Simulation summary

We ran PBE on GdMn2Sb2 [P-3m1] (P = 6 GPa) and found that its lattice constant a is 4.186 angstrom, its length of lattice vector c is 7.138 angstrom, its density ρ is 7.830 g/cm3, its average nearest-neighbor distance is 2.658 angstrom, its minimum first-shell distance around Mn is 2.566 angstrom and its largest Mn–ligand distance in the first coordination shell is 2.591 angstrom. When FeNiB2 [P2/c] is calculated with MS2 (remark: doubtful: it includes the strain energy of another functional's geometry), the heat of formation is -0.22 eV atom⁻¹. We ran PBEsol on spinel magnesium orthogermanate and found that its lowest Γ-point phonon frequency excluding acoustic modes (imaginary reported as negative) is 204.2 1/cm, its average high-frequency dielectric constant is 3.380, its n_avg (long-wavelength limit, mean over directions) is 1.839 and its birefringence (ne − no) is 0.000. As measured, it has a refractive index of 1.769 (powder, at 589 nm, grain immersion in white light). We ran PET-OMAD-S (machine-learned potential) on Ti2MoRu3Si3 [Amm2] and found that its lowest Γ-point phonon frequency excluding acoustic modes (imaginary reported as negative) is 97.71 1/cm.